Calculated properties

rhombohedral antimony triiodide (space group R3̄) by r2SCAN+rVV10 -> shear modulus 8 GPa, Young's modulus 19 GPa
monoclinic gallium(III) selenide by r2SCAN+rVV10 -> shear modulus 25 GPa, Young's modulus 61 GPa; vs experimental value: Ga2Se3 (F-43m): Young's modulus 60.5 GPa (Berkovich nanoindentation)
MgAl₁₀O₁₆ (space group P2/m) by r²SCAN -> shear modulus 125 GPa, Young's modulus 314 GPa
Ba₃ScB₉O₁₈ (space group P6₃/m) by r²SCAN -> shear modulus 35 GPa, Young's modulus 88 GPa
RhPt₅ (space group P4/mmm), ISPIN = 1 by r²SCAN -> shear modulus 69.6 GPa, Young's modulus 193 GPa
PuRhB₄ (space group Cmmm) by r²SCAN -> shear modulus 162 GPa, Young's modulus 390 GPa
Li₃BiZn₂O₆ (space group C2/m) by r²SCAN -> shear modulus 56 GPa, Young's modulus 144 GPa
K₂PdAs₂ (space group Cmcm) by r2SCAN+rVV10 -> shear modulus 14 GPa, Young's modulus 35 GPa
dicobalt boride (space group I4/mcm) by r²SCAN -> shear modulus 134 GPa, Young's modulus 346 GPa
CaMg₂As₂ (space group P3̄m1) by r²SCAN -> shear modulus 41 GPa, Young's modulus 98 GPa
Y₂CoRu₃ (space group R3̄m) by r²SCAN -> shear modulus 36 GPa, Young's modulus 102 GPa
rutile zinc fluoride (space group P4₂/mnm) by r²SCAN -> shear modulus 38 GPa, Young's modulus 102 GPa; vs experimental value: shear modulus 39.4 GPa
Mg3VO4 (space group P2/c) by r2SCAN+U -> shear modulus 127 GPa, Young's modulus 306 GPa
1T-zirconium diselenide (space group P3̄m1) by r²SCAN -> shear modulus 18 GPa, Young's modulus 43 GPa
LaPS₃ (space group Pna2₁) by r²SCAN -> shear modulus 24 GPa, Young's modulus 62 GPa
BaCuTe₂O₇ (space group Ama2) by r²SCAN -> shear modulus 50 GPa, Young's modulus 126 GPa
GaSiO₃ (space group P3̄1m) by r2SCAN+rVV10 -> shear modulus 79 GPa, Young's modulus 203 GPa
V₃Cr₂B₆ (space group Cmmm) by r²SCAN -> shear modulus 243 GPa, Young's modulus 575 GPa
FeSiB (space group Cmcm) by r²SCAN -> shear modulus 89 GPa, Young's modulus 226 GPa
pseudobrookite cobalt dititanate by r2SCAN+U -> shear modulus 70 GPa, Young's modulus 188 GPa
Sr₂IrO₅ (space group Pnma) by r2SCAN+rVV10 -> shear modulus 59 GPa, Young's modulus 150 GPa
KZnAs (space group P6₃/mmc) by r2SCAN+rVV10 -> shear modulus 28 GPa, Young's modulus 67 GPa
BaSi6N8 (space group Imm2) by r²SCAN -> shear modulus 115 GPa, Young's modulus 282 GPa
Zr₂Zn₂Al (space group I4/mmm) by r²SCAN -> shear modulus 54 GPa, Young's modulus 138 GPa